DFT results

| Crystal | Space group | Case | Theory | Theoretical min. direct gap [eV] | measured |
|---|---|---|---|---|---|
| WMoSe2Te2 | Cm | two-dimensional crystal, layer number N = 1 | DFT (LDA) | 1.272 | - |
| SnSiO4 | Cmmm | - | PW91 | 2.198 | - |
| (001)-oriented Si surface | C2/m | H-terminated 14.1 Å slab | HSE06@PBE | 1.583 | bulk Si (diamond, Fd-3m): smallest direct gap = 3.4 eV (approximate) |
| (10-10)-oriented In3AlGa2P3As3 surface | P31m | 6.2 Å thick layer | HSE06@PBE | 1.913 | - |
| perovskite NaMgF3 | Pnma | - | HSE06@PBE | 9.330 | - |
| CsRb4Ca2As3 | I4/mmm | - | DFT-HSE06 | 0.372 | - |
| alpha-quartz GeO2 | P3_121 | - | DFT-HSE06 | 5.342 | band gap = 6.6 eV (hexagonal, quartz type) |
| (100)-oriented Ag2GeS3 surface | Cmc2_1 | 11.7 Å thick layer | DFT-PBEsol | 1.073 | bulk Ag2GeS3 (Cmc21): smallest direct gap = 2.13 eV (powder, UV-vis diffuse reflectance) |